Calculated properties

crystal; space group; case; method; remark; result; measured
SnGe4Si; Imm2; -; DFT-PBEsol; without LO-TO splitting; maximum zone-center phonon frequency (no LO-TO splitting) 360 1/cm; -
Be2Ge2PBiAs2; C2; -; r²SCAN+D3(BJ); -; "harmonic average of the effective mass of holes over crystal directions 0.155 mₑ; enthalpy of mixing ΔH_mix from the C2 end members Be2Ge2PAs3 and Be2Ge2PBi3 23.66 meV atom⁻¹"; -
CdAg; I41/amd; -; DFT-HSE06; -; volume per atom 19.2 Å³ per atom; CdAg (Pm-3m): volume = 18.46 Å³/atom (diffraction)
PdTl2F6; Fm-3m; -; rMS-RPBEl; -; heat of formation -1.53 eV atom⁻¹; -
Mg2ZnS3; P6_3/mcm; -; SCAN; -; volume per atom 18.5 Å³ per atom; -
MoAs2; C2/m; initial structure: C2; DFT-r2SCAN; -; heat of formation -0.28 eV atom⁻¹; -
TiAlSe; P4/nmm; -; DFT-r2SCAN; -; "electronic DOS in a window of about ±0.2 eV centered on the Fermi energy 0.623 states/eV per atom; shear modulus (VRH average) 47.96 GPa; Hill Young's modulus E_H 124.2 GPa; single-crystal elastic constant C11 147.5 GPa; single-crystal elastic constant C12 117.5 GPa; single-crystal elastic constant C13 58.71 GPa"; -
Ca2AlGaNb2O10; C2; -; DFT-r2SCAN; -; electron effective mass m* 1.06 mₑ; -
K3SH; Pm-3m; -; DFT (LDA); -; heat of formation -0.88 eV atom⁻¹; -
TaRh2; Cmcm; -1.2% biaxial strain in the (010) plane; DFT (LDA); -; calculated energy gap 0.00 eV; -
Ta3VMo2; P4/mmm; -; DFT-r2SCAN; -; "phonon resistivity ρ_ph perpendicular to c at room temperature 12.51 μΩ cm; phonon-limited electrical resistivity ρ_c at room temperature 19.84 μΩ cm; electron-phonon coupling parameter 0.640; electronic mean free path at room temperature 5.224 nm"; -
Ag2GeTe2S; Cmc2_1; -; DFT-HSE06; -; heat of formation -0.17 eV atom⁻¹; -
cubic V3Si; -; under uniaxial strain of -2% in the [110] direction; DFT-HSE06; -; "electronic DOS in a window of about ±0.2 eV centered on the Fermi energy 0.846 states/eV per atom; total energy per atom referenced to zero strain -2.371 meV atom⁻¹; uniaxial normal stress (compression negative) -0.164 GPa"; -
Bi3Sb2Se; P-3m1; -; PET-MAD-S 1.6 (machine-learned potential); -; K_0 60 GPa; -
HfAu2Al; P6_3/mmc; -; r²SCAN+SOC; -; heat of formation -0.56 eV atom⁻¹; -
GaBNP; Pmc2_1; under uniaxial strain of -3.6% in the [100] direction; PET-MAD-S 1.6+D3(BJ) (machine-learned potential); -; "total energy per atom referenced to zero strain 14.34 meV atom⁻¹; uniaxial normal stress (compression negative) -11.14 GPa"; -
CdSc2InN; P4/mmm; -; DFT (LDA); -; volume per atom 17.2 Å³ per atom; -
In3Ga2P3As2; Imm2; -; r²SCAN+D4; -; volume per atom 24.2 Å³ per atom; -
Sc2Cu3Zn; P-3m1; -; DFT-HSE06; -; electronic DOS in a window of about ±0.2 eV centered on the Fermi energy 0.519 states/eV per atom; -
Au3Cu; I4/mmm; biaxially strained by -2.4% in the (100) plane; DFT-r2SCAN; -; volume per atom 16.0 Å³ per atom; unstrained Au3Cu (Pm-3m): volume = 15.76 Å³/atom (diffraction)
KSnS3; P-1; -; DFT-r2SCAN; -; harmonic average of the effective mass of holes over crystal directions 1.724 mₑ; -
MgGaAlSeS2Te; P1; biaxially strained by +1.6% in the (001) plane; DFT-PBEsol; without LO-TO splitting; maximum zone-center phonon frequency (no LO-TO splitting) 431 1/cm; -
Rh2Co3Ni; C2/m; -; DFT-HSE06; -; "electronic DOS in a window of about ±0.2 eV centered on the Fermi energy 0.318 states/eV per atom; spin polarization near the Fermi level -19.85 %; highest spin moment of any atom 2.308 Bohr magnetons"; -
Mg3BN3; P4/mmm; external pressure of 5 GPa; DFT-PBEsol; -; "single-crystal elastic constant C33 295.3 GPa; single-crystal elastic constant C44 12.54 GPa; ν_H 0.347"; -